Task: estimate the HSE06 result for substitutional Sb on the Se site (site 1 of 2) in MgGaAlSe2Te2 (P1) (1 in 10).
Answer: computed maximum bandgap in the neighbourhood of the Fermi energy 1.262 eV, computed electronic gap between occupied and empty levels 1.262 eV, M_tot per cell 1 μ_B and highest spin moment of any atom 0.348 μ_B

Q: What does HSE06 give for CdHg4ZnS6 (Cm)?
A: The computed Eg^dir is 1.008 eV.

Q: What does r2SCAN give for AuAg3 (110) (Cmcm) (9.9 Å film)?
A: The work function Φ is 4.27 eV.

Q: What does MS-B86bl give for YCo4Ni8 (C2/m)?
A: The density of states within about 0.4 eV of the Fermi energy is 0.870 states/eV per atom, the DOS spin polarization near EF is -58.35 % and the highest spin moment of any atom is 1.657 μ_B.

In the lab, V2O3 (monoclinic, antiferromagnetic insulator, C2/c) shows a band gap of 0.75 eV (single crystal, optical conductivity).
Q: What does HSEsol give for V2O3 (C2/m)?
A: The computed electronic band gap is 0.00 eV.

Task: estimate the r2SCAN+SOC result for the neutral Pt vacancy (site 4 of 4) in Nb2Pt9Au (P4/mmm) (24-atom cell, from the pure elements) (remark: doubtful: it includes the strain energy of another functional's geometry).
Answer: ΔEf 1.41 eV

Q: What does LDA give for Cs2PdSb2 (010) (Cmcm) (22.6 Å film)?
A: The computed electronic band gap is 0.72 eV.

Q: What does r2SCAN give for a thin film exposing the (10-10) face of YbAuSb (about 8 Å thick) (remark: doubtful: so small a gap may close between the k-points; 4f levels left out)?
A: The computed electronic band gap is 0.03 eV.